## GeSeTe (P3m1, No. 156)
DFT-LDA results
density of states within about 0.2 eV of the Fermi energy: 0.564 states/eV per atom
average vF: 9.452 10⁵ m/s

## YNiGeSi (Cmcm)
r2SCAN+rVV10 results
density of states within about 0.2 eV of the Fermi energy: 0.339 states/eV per atom

## La2AlSi (Amm2), -3% biaxial strain in the (010) plane
optB88-vdW results
density of states within about 0.2 eV of the Fermi energy: 0.732 states/eV per atom
total energy per atom referenced to zero strain: 16.04 meV/atom
avg. in-plane stress (+ = tension): -3.222 GPa

## ordered Ta0.5Nb1.5PtSi2 (Cm, No. 8), lattice parameters set to TaNb3Ni2Si4 values
GAM results
density of states within about 0.2 eV of the Fermi energy: 0.287 states/eV per atom

## titanium vanadium carbide (Ti2V2C3) (R3m, No. 160), +2% (0001) biaxial strain, out-of-plane dimension fixed
DFT (r2SCAN) results
density of states within about 0.2 eV of the Fermi energy: 0.446 states/eV per atom
total energy per atom referenced to zero strain: 13.10 meV/atom
avg. in-plane stress (+ = tension): 9.776 GPa

## Mn7Os intermetallic (I4/mmm, No. 139)
DFT (r2SCAN) results
density of states within about 0.2 eV of the Fermi energy: 0.914 states/eV per atom
spin polarisation of the electronic states near the Fermi level: -12.62 %
largest single-site spin moment (m_max): 2.978 Bohr magnetons

## PbSiP2 (P3m1), -3% biaxial strain in the (0001) plane
optB88-vdW results
density of states within about 0.2 eV of the Fermi energy: 0.094 states/eV per atom
total energy per atom referenced to zero strain: 19.75 meV/atom
avg. in-plane stress (+ = tension): -4.008 GPa

## magnesium cobalt gallium carbide (MgCo6GaC2) (Fm-3m, No. 225), +3% axial strain in the [111] direction
DFT (PBEsol) results
density of states within about 0.2 eV of the Fermi energy: 0.742 states/eV per atom
spin polarisation of the electronic states near the Fermi level: -28.89 %
largest single-site spin moment (m_max): 0.174 Bohr magnetons
total energy per atom referenced to zero strain: 7.111 meV/atom
longitudinal stress in uniaxial tension (+) or compression (−): 7.415 GPa

## L10 FeNi (P4/mmm, No. 123), shear strain of +1.12% between the [001] and [100] directions
DFT (PBEsol) results
density of states within about 0.2 eV of the Fermi energy: 0.645 states/eV per atom
average vF: 4.531 10⁵ m/s
spin polarisation of the electronic states near the Fermi level: -31.05 %
largest single-site spin moment (m_max): 2.533 Bohr magnetons
total energy per atom referenced to zero strain: 0.621 meV/atom
shear stress: 1.642 GPa
experiment: unstrained FeNi (alloy, Fm-3m): ordered moment = 2.6 μB (for Fe, neutron diffuse scattering)

## calcium gold arsenide (CaAu4As2) (R-3m, No. 166), lattice parameters set to CaAu4Sb2 values
SOGGA results
density of states within about 0.2 eV of the Fermi energy: 0.239 states/eV per atom

## dysprosium copper oxide (Dy2CuO4) (I4/mmm, No. 139)
DFT (r2SCAN) results
density of states within about 0.2 eV of the Fermi energy: 0.511 states/eV per atom
spin polarisation of the electronic states near the Fermi level: -83.89 %
largest single-site spin moment (m_max): 4.876 Bohr magnetons

## LaZr2Pb intermetallic (Cmcm, No. 63), lattice parameters set to LaZr2Sn values
DFT (PBEsol) results
density of states within about 0.2 eV of the Fermi energy: 1.171 states/eV per atom
arithmetic mean of the Voigt and Reuss shear moduli: 20.87 GPa
E_VRH: 56.93 GPa
ν_VRH: 0.364
aggregate compressional wave velocity VP: 3.443 km/s
shear sound speed (polycrystalline): 1.591 km/s

## L12 Pt3Ti
hybrid DFT (HSE06) results
remark: doubtful
density of states within about 0.2 eV of the Fermi energy: 0.215 states/eV per atom

## ClI (P2_1/c, No. 14)
optB88-vdW results
density of states within about 0.2 eV of the Fermi energy: 0.538 states/eV per atom

## bismuth dioxide (I4_1/amd, No. 141)
hybrid DFT (HSE06) results
density of states within about 0.2 eV of the Fermi energy: 0.163 states/eV per atom

## Pt6CdAl intermetallic (P4/mmm, No. 123), lattice parameters set to Pt6InAl values
DFT (r2SCAN) results
density of states within about 0.2 eV of the Fermi energy: 0.778 states/eV per atom
arithmetic mean of the Voigt and Reuss shear moduli: 68.60 GPa
E_VRH: 186.6 GPa
second-order elastic constant C11: 277.7 GPa
second-order elastic constant C12: 201.7 GPa
second-order elastic constant C13: 189.2 GPa

## gold gallium antimonide (Au4Ga3Sb) (I4/mmm, No. 139), lattice parameters set to Au4Sn3Sb values
BEEF-vdW results
density of states within about 0.2 eV of the Fermi energy: 0.426 states/eV per atom

## CaAuBi intermetallic (P4/nmm, No. 129)
LAK results
density of states within about 0.2 eV of the Fermi energy: 0.214 states/eV per atom

## magnesium lutetium telluride (Mg3LuTe4) (Cmmm, No. 65)
hybrid DFT (HSE06) results
density of states within about 0.2 eV of the Fermi energy: 0.286 states/eV per atom

## titanium molybdenum tantalum selenide (TiMoTaSe6) (P3m1, No. 156)
optB88-vdW results
density of states within about 0.2 eV of the Fermi energy: 0.459 states/eV per atom

## 1T-tantalum disulfide, -2.25% axial strain along [11-20] at fixed cross-section
HSE06+D3(BJ) results
density of states within about 0.2 eV of the Fermi energy: 0.372 states/eV per atom
average vF: 6.940 10⁵ m/s

## SeTe (C2/m, No. 12), (001) in-plane biaxial strain of +2%
DFT-LDA results
density of states within about 0.2 eV of the Fermi energy: 0.341 states/eV per atom
average vF: 7.409 10⁵ m/s

## Pt2Sn3 (P21/m), +3% biaxial strain in the (010) plane
hybrid DFT (HSE06) results
density of states within about 0.2 eV of the Fermi energy: 0.275 states/eV per atom

## zirconium monosulfide (P6_3/mmc, No. 194)
DFT (r2SCAN) results
density of states within about 0.2 eV of the Fermi energy: 0.384 states/eV per atom
average vF: 4.033 10⁵ m/s
energy relative to the P4/nmm phase: -89.86 meV/atom

## tantalum phosphide (Fm-3m, No. 225)
optB88-vdW results
density of states within about 0.2 eV of the Fermi energy: 0.701 states/eV per atom
average vF: 7.285 10⁵ m/s

## Rh5Ni2 (I4/mmm), at 2 GPa
DFT (PBEsol) results
density of states within about 0.2 eV of the Fermi energy: 1.554 states/eV per atom
spin polarisation of the electronic states near the Fermi level: -9.29 %
largest single-site spin moment (m_max): 0.271 Bohr magnetons

## Mg5Sn2 intermetallic (C2/m, No. 12)
DFT (PBEsol) results
remark: doubtful
density of states within about 0.2 eV of the Fermi energy: 0.406 states/eV per atom

## Fe5Co2Ni (Cmm2), +2% uniaxial strain along [100]
DFT-LDA results
density of states within about 0.2 eV of the Fermi energy: 1.242 states/eV per atom
spin polarisation of the electronic states near the Fermi level: -30.23 %
largest single-site spin moment (m_max): 2.362 Bohr magnetons

## Hf5AlRh4 intermetallic (P4/mmm, No. 123), under 3 GPa
DFT (r2SCAN) results
density of states within about 0.2 eV of the Fermi energy: 0.741 states/eV per atom

## manganese boride (Mn3B4) (Immm, No. 71)
r2SCAN-L results
density of states within about 0.2 eV of the Fermi energy: 0.467 states/eV per atom
spin polarisation of the electronic states near the Fermi level: 10.08 %
largest single-site spin moment (m_max): 2.057 Bohr magnetons
experiment: ordered moment = 0.44 μB (powder, for Mn, Mn at 4(g) site, neutron diffraction)

## rhodium telluride (Rh3Te4) (C2/m, No. 12), lattice parameters set to Ti3Te4 values
DFT (r2SCAN) results
density of states within about 0.2 eV of the Fermi energy: 0.361 states/eV per atom

## lutetium gold silicide (LuAuSi) (P-6m2, No. 187), +2.25% axial strain along [0001] at fixed cross-section
DFT (r2SCAN) results
density of states within about 0.2 eV of the Fermi energy: 0.293 states/eV per atom